{"compound": "BaMoO4", "space_group": "Cmcm", "measured": "BaMoO4 (I41/a): band gap = 4.43 eV (Urbach fit of absorption edge)", "method": "MN12-SX", "calculated lowest direct band-gap energy E_dir [eV]": 5.713}
{"compound": "InGaAlP3", "space_group": "Cm", "method": "DSH", "calculated lowest direct band-gap energy E_dir [eV]": 2.544}
{"compound": "Pb3CdSTe3", "space_group": "Amm2", "system": "keeping the Pb3ZnSTe3 lattice", "method": "optB86b-vdW", "calculated lowest direct band-gap energy E_dir [eV]": 0.545}
{"compound": "Ga3NP2", "space_group": "Imm2", "system": "+1.6% biaxial strain in the (001) plane, other dimensions held", "method": "B1WC", "calculated lowest direct band-gap energy E_dir [eV]": 1.122}
{"compound": "ZnGaAlSe3Te", "space_group": "P1", "method": "r2SCAN0", "calculated lowest direct band-gap energy E_dir [eV]": 3.496}
{"compound": "HfZrPtSe6", "space_group": "P3m1", "system": "(0001) biaxial strain, ε = +1%", "method": "sX-LDA", "remark": "doubtful: the gap is so narrow that the bands may be crossed or inverted", "calculated lowest direct band-gap energy E_dir [eV]": 0.989}
{"compound": "Ga3P2As", "space_group": "P3m1", "system": "(0001) biaxial strain, ε = +3%", "method": "DFT-PBEsol", "calculated lowest direct band-gap energy E_dir [eV]": 0.732}
{"compound": "K2Li4AsSb", "space_group": "Pmm2", "method": "DFT-PBEsol", "calculated lowest direct band-gap energy E_dir [eV]": 0.713}
{"compound": "B3As2Sb", "space_group": "P3m1", "system": "(10-10) biaxial strain, ε = -2.25%", "method": "B3PW91", "calculated lowest direct band-gap energy E_dir [eV]": 2.597}
{"compound": "rock-salt CaO", "space_group": "Fm-3m", "system": "-1% biaxial strain in the (111) plane", "measured": "unstrained CaO (Fm-3m): smallest direct gap = 7.08 eV (assigned to Γ though others put the least direct gap at X, at an unstated temperature)", "method": "DFT-r2SCAN", "calculated lowest direct band-gap energy E_dir [eV]": 4.529}
{"compound": "K2Na3H5", "space_group": "C2/m", "method": "DD-RSH-CAM", "calculated lowest direct band-gap energy E_dir [eV]": 6.112}
{"compound": "RbSnSb", "space_group": "R3m", "system": "on the lattice of RbSnAs", "method": "DFT-r2SCAN", "calculated lowest direct band-gap energy E_dir [eV]": 1.454}
{"compound": "Al3BSb4", "space_group": "Pmm2", "method": "DFT-HSE06", "calculated lowest direct band-gap energy E_dir [eV]": 0.964}
{"compound": "Cd2Be2STe3", "space_group": "P3m1", "method": "revM11", "calculated lowest direct band-gap energy E_dir [eV]": 5.578}
{"compound": "MgLaCuP2", "space_group": "P3m1", "system": "(11-20) biaxial strain, ε = -0.8%", "method": "DFT-PBEsol", "calculated lowest direct band-gap energy E_dir [eV]": 1.117}
{"compound": "Sr2ScO3Cl", "space_group": "P4/nmm", "system": "[110] axis strained by +3%, remaining dimensions unchanged", "method": "r2SCANh", "calculated lowest direct band-gap energy E_dir [eV]": 5.471}